Crystal & Symmetry & Case & Theory & Atomic volume [Å3/atom] & observed \\
\hline
ordered BaHf$_{0.5}$Ti$_{0.5}$Se$_{3}$ & P-3m1 & [0001] axis strained uniaxially by +1% & PBEsol & 26 & - \\
SnHgSeTe & Pm & - & PBE & 29 & - \\
alpha-cristobalite GeO$_{2}$ & P4$_{1}$2$_{1}$2 & - & SevenNet-l3i5 (machine-learned potential) & 16 & GeO2 (P42/mnm): volume = 9.20 Å³/atom (diffraction) \\
TaMoC$_{2}$ & P-3m1 & - & revTPSS & 11 & - \\